First-principles data

- L12 TaCo3, (111) surface, t_film = 6.2 Å: DFT-PBEsol surface energy 3.13 J/m2
- trigonal Mo2STe3 in P3m1, neutral sulfur vacancy, 24 atoms per supercell, pure elements as reference: DFT (LDA) (remark: doubtful: it includes the strain energy of another functional's geometry) formation energy 4.03 eV
- rhombohedral ZrTaSi2 in R-3m, zirconium-site molybdenum, sublattice concentration 1/7: DFT (r2SCAN) lattice constant a 3.700 Å, lattice constant c 18.01 Å, mean distance from the doped site to its 6 nearest neighbours 2.494 Å, change in volume per atom -2.204 %
- CrMo3C2N2 in P-6m2, (11-20) surface, 7.1 Å film: DFT (LDA) (remark: doubtful) density of states within about 0.2 eV of the Fermi level 0.583 states/eV per atom
- triclinic In2Al2P3As in P1, neutral arsenic vacancy, +0.5% biaxial strain in the (001) plane of the ordered structure, 32-atom supercell: PBEsol+D3(BJ) net spin moment of the cell 0.979 μB, largest spin moment on one atom 0.254 μB
- BaCaSn2O6 in Fm-3m: r2SCAN+D3(BJ) theoretical band gap 2.09 eV
- orthorhombic CdHg3STe3 in Pmm2: r2SCAN+D4 shear modulus (Hill average) 13.01 GPa, Young's modulus (Hill average) 35.60 GPa, Poisson's ratio (Hill average) 0.368, longitudinal speed of sound in a polycrystal 2.939 km/s, transverse speed of sound in a polycrystal 1.344 km/s, elastic Debye temperature 141.3 K
- Re2C in P63/mmc, Ag substituting for Re, 1 in 16: RPBE density of states within about 0.4 eV of the Fermi level 0.359 states/eV per atom
- NiAuSn8 in C222, (010) surface, 5.8 Å film: DFT (LDA) (remark: doubtful) density of states within about 0.2 eV of the Fermi level 0.193 states/eV per atom
- trigonal HgZn3S4 in P3m1, +0.75% biaxial strain in the (0001) plane, indexed on the ordered cell: DFT-PBE lattice constant a 3.958 Å, lattice constant c 12.95 Å
- rhombohedral ScIn2GaO6 in R3, indium-site molybdenum (site 2 of 2), sublattice concentration 1/8: DFT-PBE lattice constant a 5.378 Å, lattice constant c 14.40 Å, mean distance from the doped site to its 6 nearest neighbours 2.137 Å, change in volume per atom -0.324 %
- rhombohedral Ga3AlO6 in R3, neutral gallium vacancy (site 2 of 3), 40-atom simulation cell: r2SCAN+D4 theoretical widest gap near the Fermi level 3.356 eV, theoretical gap between filled and empty levels 0.317 eV [lab value: Al0.5Ga1.5O3 (alloy, monoclinic beta, C2/m): band gap 5.15 eV (film, XPS energy loss onset)]
- W4Se7Te in Cm, neutral Se-on-W antisite (site 4 of 4), 24-atom cell: DFT (r2SCAN) theoretical gap between filled and empty levels 0.000 eV
- orthorhombic ZrTiSi4 in Amm2, (010) surface, t_film = 5.4 Å: DFT (LDA) work function 4.60 eV
- orthorhombic Ga3Al2P3As2 in Imm2, (100) surface, t_film = 5.9 Å: DFT-PBEsol ionization potential 5.32 eV
- demicheleite-(Cl) (BiSCl) in Pnma: PBE+D3(BJ) formation energy -0.80 eV/atom [lab value: formation enthalpy -207.5 kJ/mol, or -0.7169 eV/atom (powder, 298 K, decomposition pressure measurements)]
- W2Se3S in Cm, sheet, 2 layers: rev-vdW-DF2 (remark: doubtful) electron affinity 3.97 eV
- 14H-cadmium iodide in P3m1, sheet, number of layers: 2: PBEsol+D3(BJ) electron affinity 3.75 eV
- monoclinic MoSeTe in P21/m, sheet, 1 layer thick: PET-MAD-S 1.6 (machine-learned potential) (remark: doubtful: it includes the strain energy of another functional's geometry) formation energy -0.51 eV/atom
- alpha-cristobalite-like carbon dioxide in P41212: MACE-MPA-0 (machine-learned potential) volume 8.0 Å³/atom [lab value: CO2 (Pa-3): volume 14.82 Å³/atom (150 K, diffraction)]
- tetragonal In2GaSb3 in I-4m2, (100) surface, t_film = 6.9 Å: DFT-PBE mean distance to the nearest neighbour 2.783 Å, distance between the film's outermost nuclei 5.238 Å, shortest distance between two atoms 2.692 Å
- cubic LiPd2Sn in Fm-3m, (110) surface, t_film = 6.6 Å: PET-OMat-S (machine-learned potential) surface energy 0.83 J/m2
- NbW7C8 in Fm-3m: LAK density of states within about 0.4 eV of the Fermi level 0.451 states/eV per atom
- monoclinic Ga2Al2AsP3 in Pm: DFT-PBEsol highest zone-centre vibration of the computed cell 436.0 cm⁻¹, energy of mixing from GaAlAs2 and GaAlP2 in the Pmn21 structure 0.952 meV/atom
- monoclinic NiVTe4 in P21/m, (010) surface, t_film = 7.2 Å: PET-OMat-S (machine-learned potential) surface energy 0.41 J/m2
- Mo3TeSe5, sheet: PW91 (remark: doubtful) ionization potential 5.09 eV
- hexagonal KZnP in P63/mmc, neutral zinc vacancy, 24-atom supercell at -1% (0001) epitaxial strain: DFT-PBE mean outward shift of the defect site's first shell of neighbours 0.016 Å, largest shift of a host atom 0.110 Å
- C15 NbCr2 in Fd-3m, Mo substituting for Cr, 1 in 16: r2SCAN+rVV10 (remark: doubtful) density of states within about 0.4 eV of the Fermi level 0.930 states/eV per atom
- FeNiB in Ima2, (010) surface, 10.0 Å film: DFT (LDA) work function 4.37 eV
- tetragonal silicon disulfide in I-42d, (110) surface, t_film = 14.0 Å: DFT-PBE ionization potential 6.78 eV
- orthorhombic Hf2TiVN4 in Cmmm, hafnium-site zirconium, with 12.5% zirconium: DFT-PBEsol density of states within about 0.4 eV of the Fermi level 0.453 states/eV per atom, spin polarisation near the Fermi level 2.44 %, net spin moment of the cell 3.735 μB, largest spin moment on one atom 1.141 μB
- tetragonal MgZnO2 in P-4m2: DFT-PBE bulk modulus 121 GPa